crystal, symmetry, case, functional, remark, result, measured
F6PdTl, "P-1, No. 2", -, r²SCAN+rVV10, -, shear elastic modulus 18 GPa; elastic modulus 48 GPa, -
AgCd2InSe4, I-42m, (101) surface, the study of adsorption in HSE06 (starting from r²SCAN+rVV10's structures), -, CO adsorption energy (HSE06) -0.17 eV, -
H4Na2Ni, "I4/mmm, No. 139", -, r²SCAN, -, calculated bandgap 0.2 eV, -
Li2CdSnS4, Pmn21, -, HSE06, -, calculated bandgap 3.1 eV, optical gap = 3.26 eV (diffuse-reflectance spectroscopy)
Ca15Ge16MgN32, "I-4, No. 82", -, r²SCANh, -, magnetic moment per atom 0.0 μ_B/atom, -
(H3O)MgZr2(HSO4)(SO4)5·3H2O, "P1, No. 1", -, r²SCAN+rVV10, -, shear elastic modulus 16 GPa; elastic modulus 40 GPa, -
Cs2MgF4, I4/mmm, -, r²SCAN+rVV10, -, magnetic moment per atom 0.0 μ_B/atom, -
DySbTe2Se, R3m, -, r²SCAN+rVV10, 4f levels left out, calculated bandgap 0.5 eV, -
Cu2KNbS4, "Ama2, No. 40", -, an optimally tuned hybrid with spin-orbit coupling, -, calculated bandgap 3.3 eV, -
(0001) Hf2MgNi9 surface, "R-3m, No. 166", -, r²SCAN, -, surface energy σ 2.1 J m-2, -
(112) BaGa2Mg6 surface, "P4/mmm, No. 123", -, r²SCAN, -, r2SCAN-calculated energy of nondissociative adsorption of H2 -0.07 eV, -
B3O10Sr4Tm, "Cm, No. 8", -, r²SCAN+rVV10, -, V/N 14 Å³ per atom, -
Ag8BiMg16Ga7Te32, I-42m, -, HSEsol, -, magnetic moment per atom 0.0 μ_B/atom, -
InNi2O6Sb, "R3, No. 146", -, r²SCAN, -, largest local moment 1.62 μ_B; μ_0M_s 0.00 T; energetic preference for ferromagnetism over the lowest-lying alternative ordering -34.6 meV per magnetic atom, "ordered moment = 1.89 μB (trigonal corundum-related Ni3TeO6 type, for Ni, 1.7 K, neutron powder diffraction)"
(10-10) AlN3Ti2V2 surface, "P6_3/mmc, No. 194", -, r²SCAN, "on (10−10), N next to V, H to Al and V", r²SCAN co-adsorption energy of adjacent NH3 fragments -0.91 eV, -
Hf4InRu5, "R-3m, No. 166", -, r²SCAN, -, calculated bandgap 0.0 eV, -
BiO6VZn2, "P-1, No. 2", -, HSE06, -, calculated Eg^dir 4.08 eV, "band gap = 2.4 eV (powder, diffuse reflectance)"
LiAg26F27, Fm-3m, (100) surface, r²SCAN, -, surface energy σ 0.3 J m-2, -
MoSSe, "P-3m1, No. 164", -, HSE06+D3, -, calculated Eg^dir 2.17 eV; calculated Eg (with SOC) 1.01 eV; ρ 6.41 g cm⁻³; formation energy ΔEcp relative to the most competing phases 20 meV atom⁻¹, "MoSSe (P3m1): optical gap = 1.68 eV (film, 1 layer, photoluminescence)"
N-phase NaNbO3, -, "start: r²SCAN, carriers: electrons", G0W0 from r²SCAN, -, "me* (G0W0, lightest direction) 1.05 m_0; me* (G0W0, heaviest direction) 1.72 m_0; DOS mass of electrons mde from G0W0 quasiparticle bands 2.45 m_0; assured DOS mass md* for electrons from G₀W₀ 2.45 m_0; n-type Fermi surface complexity factor Nv*K* from G0W0 2.3; assured electron complexity factor (G0W0) 2.3", -
(001) Cu2O5S2Sc2Sr3 surface, "I4/mmm, No. 139", -, r²SCAN, -, surface energy σ 0.7 J m-2, -
Ac4N7, P-1, -, r²SCAN, -, ρ 8.88 g cm⁻³; cohesive energy per atom 5.35 eV/atom; total DOS at the Fermi energy 0.309 per eV per atom, -
LuN2W, "P6_3/mmc, No. 194", "neutral N vacancy defect (VN), N-rich conditions", r²SCAN, -, E_form 0.3 eV, -
(001) Ba2S4Si surface, "Pnma, No. 62", -, band alignment in G0W0 (on r²SCAN's bands), -, "E_vac − E_VBM (G0W0, lowest-energy surface) 5.85 eV; G0W0 electron affinity 0.97 eV", -